Simulation summary

1. Ca3PbF8 (#123), neutral missing calcium atom (VCa) (site 2 of 2), 24-atom simulation cell: DFT (PBE) calculated widest gap near the Fermi level 2.965 eV, calculated gap between filled and empty levels 1.016 eV
2. PbSi4C5 (#82), nitrogen dopant on a carbon site (NC) (4-fold site), N doping level: 5%: r2SCAN meta-GGA calculated widest gap near the Fermi level 2.327 eV, calculated gap between filled and empty levels 0.000 eV
3. Cs2FI (#127): DFT-LDA calculated widest gap near the Fermi level 2.947 eV, calculated gap between filled and empty levels 2.947 eV
4. SnSiO4 (#113), niobium dopant on a tin site (NbSn), 1 in every 4 substituted: HSE03 (remark: doubtful) calculated widest gap near the Fermi level 1.881 eV
5. cadmium telluride: DFT-LDA calculated widest gap near the Fermi level 0.634 eV, calculated gap between filled and empty levels 0.634 eV; vs experiment: band gap = 1.5 eV (zinc blende)
6. Li3Cl2Br (#156), selenium dopant on a bromine site (SeBr) (site 1 of 2), Se doping level: 12.5%: r2SCAN meta-GGA calculated widest gap near the Fermi level 4.224 eV, calculated gap between filled and empty levels 0.000 eV
7. In4Ga3P6As (Cm), Ge substituting for P (site 5 of 6), 1 in 12: PBE+D3(BJ) calculated widest gap near the Fermi level 0.622 eV, calculated gap between filled and empty levels 0.000 eV
8. LiNbO3-type zinc metagermanate (#161): DFT (PBE) calculated widest gap near the Fermi level 1.765 eV, calculated gap between filled and empty levels 1.765 eV
9. GeSb2Se2Te2 (#160): HSE06 hybrid DFT calculated widest gap near the Fermi level 0.581 eV, calculated gap between filled and empty levels 0.581 eV
10. Cd6S5Se (#156): PBE0@PBE calculated widest gap near the Fermi level 2.385 eV, calculated gap between filled and empty levels 2.385 eV
11. WMoS4 (#51), neutral interstitial copper (Cu_i), 24-atom simulation cell: DFT (PBEsol) calculated widest gap near the Fermi level 0.537 eV, calculated gap between filled and empty levels 0.000 eV; vs experiment: undoped WMoS4 (alloy, P63/mmc): band gap = 1.4 eV (photoluminescence at ambient conditions)
12. Cd4SeTe3 (#156): HSE06 hybrid DFT calculated widest gap near the Fermi level 1.113 eV, calculated gap between filled and empty levels 1.113 eV
13. Al3As2Sb (Cm): HSE06@PBE calculated widest gap near the Fermi level 1.912 eV, calculated gap between filled and empty levels 1.912 eV
14. GST124, neutral missing tellurium atom (VTe) (next to 3 Ge and 3 Sb) in a sheet, 28-atom simulation cell: HSE06@PBE calculated widest gap near the Fermi level 0.613 eV, calculated gap between filled and empty levels 0.613 eV
15. silicon carbide (#12), neutral missing silicon atom (VSi) (3-fold site), 48-atom simulation cell: PBE0 (remark: doubtful) calculated widest gap near the Fermi level 0.817 eV, calculated gap between filled and empty levels 0.817 eV; vs experiment: undoped SiC (4H, P63mc): band gap = 3.2 eV (298 K)
16. lithium tantalate (#63), fluorine dopant on an oxygen site (FO) (next to 2 Li and 1 Ta), F doping level: 16.7%: r2SCAN meta-GGA calculated widest gap near the Fermi level 4.057 eV, calculated gap between filled and empty levels 0.000 eV; vs experiment: undoped LiTaO3 (R3c): band gap = 4.5 eV (UV absorption edge)